Task: estimate the HISS+SOC result for Ba3In2WO9 [P-3m1].
Answer: calculated E_gap 4.38 eV

Task: estimate the HSE06 hybrid DFT result for CaBeF4 [I41/a, #88] ([110]–[001] shear strain: +3.6%).
Answer: calculated E_gap 10.34 eV

Q: What does PBEsol+DMFT give for LiCaCoH6 [F-43m] (+1% biaxial strain in the (110) plane)?
A: The calculated E_gap is 1.56 eV.

Task: estimate the HSE06 hybrid DFT result for ScNb2Zn [P4/mmm, #123].
Answer: calculated E_gap 0.00 eV

Q: What does DFT (PBEsol) give for SrBaCu2As2 [P-3m1, #164]?
A: The calculated E_gap is 0.00 eV.

Task: estimate the TM result for TeSe2 [R-3m, #166] ((0001) in-plane biaxial strain of +3%).
Answer: calculated E_gap 0.00 eV

Q: What does r2SCAN meta-GGA give for In2Al2PSb3 [P-4m2, #115]?
A: The calculated E_gap is 0.81 eV.

Q: What does TASK give for V2MoO8 [Cmm2]?
A: The calculated E_gap is 1.60 eV.

Task: estimate the HSE06 hybrid DFT result for KAgH3 [I4/mmm, #139].
Answer: calculated E_gap 1.50 eV

Task: estimate the HSE06 hybrid DFT result for AlNbO4 [I41md, #109].
Answer: calculated E_gap 3.65 eV

Task: estimate the TASK result for In2Al2PAs3 [P3m1, #156] ((10-10) in-plane biaxial strain of +1.2%).
Answer: calculated E_gap 1.73 eV

Q: What does HSE06 hybrid DFT give for Y5GaN6 [P2/m, #10] (same cell size and shape as Sc5GaN6)?
A: The calculated E_gap is 0.82 eV.

Q: What does DFT (PBEsol) give for ordered Mg0.25Zn0.75Te [P-43m, #215]?
A: The calculated E_gap is 1.33 eV.
In the lab, Mg0.25Zn0.75Te (alloy, F-43m) shows a band gap of 2.4 eV (UV-vis-NIR transmittance).

Q: What does r2SCAN+rVV10 give for MoGaOCl4 [C2, #5]?
A: The calculated E_gap is 0.51 eV.

Q: What does HSE06 hybrid DFT give for orthorhombic KNbO3?
A: The calculated E_gap is 3.43 eV.

Task: estimate the HSE06+D3(BJ) result for YGaSe3 [P3m1, #156].
Answer: calculated E_gap 1.07 eV

Q: What does HSE06 hybrid DFT give for Ni3PdSi8 [Pm-3m]?
A: The calculated E_gap is 0.00 eV.

Q: What does MVS give for B20 RuGe ((111) in-plane biaxial strain of +0.75%) (remark: doubtful: the gap is so narrow that the bands may be crossed or inverted)?
A: The calculated E_gap is 0.13 eV.
Measurements on unstrained RuGe (B20 cubic, P213) find a band gap of 0.15 eV (ceramic, electrical resistivity).

Q: What does HSE06 hybrid DFT give for NbMoGe2Si2 [Amm2, #38]?
A: The calculated E_gap is 0.00 eV.

Q: What does HSE06 hybrid DFT give for ordered ZnS0.2Se0.8 [R3m, #160] (under biaxial strain of +2.4% in the (11-20) plane, other dimensions fixed)?
A: The calculated E_gap is 2.24 eV.
When ZnS0.2Se0.8 (P63mc) is measured, the band gap is 2.84 eV (nanostructure, UV-vis absorption edge).

Task: estimate the HSEsol result for BaCa4Cd [P4/mmm] (-1.5% biaxial strain in the (001) plane).
Answer: calculated E_gap 0.00 eV

Task: estimate the HSE06 hybrid DFT result for Ta5MoN6 [P-62m, #189].
Answer: calculated E_gap 0.00 eV

Q: What does HSE06 hybrid DFT give for BaCaZnBi2 [Cmc21, #36]?
A: The calculated E_gap is 0.42 eV.

Q: What does HSE12s give for Mg3WN3 [Cmcm, #63]?
A: The calculated E_gap is 0.00 eV.